DFT results

[r2SCAN+U] Ni₉O₁₀ (P1̄): maximum local moment m_max = 1.66 μ_B, saturation magnetization = 0.00 T, lowest energy among non-FM spin configurations, referenced to FM = -68.4 meV per magnetic atom
[r2SCAN+U+rVV10] Rb2MnF5 (Cmc21) (remark: the magnetic order is undecided): maximum local moment m_max = 3.27 μ_B, saturation magnetization = 0.32 T, lowest energy among non-FM spin configurations, referenced to FM = 0.0 meV per magnetic atom; vs measured: Rb2MnF5 (P4/mmm): ordered moment = 3.3 μB (for Mn, give or take 0.1, by neutron diffraction, on a powder)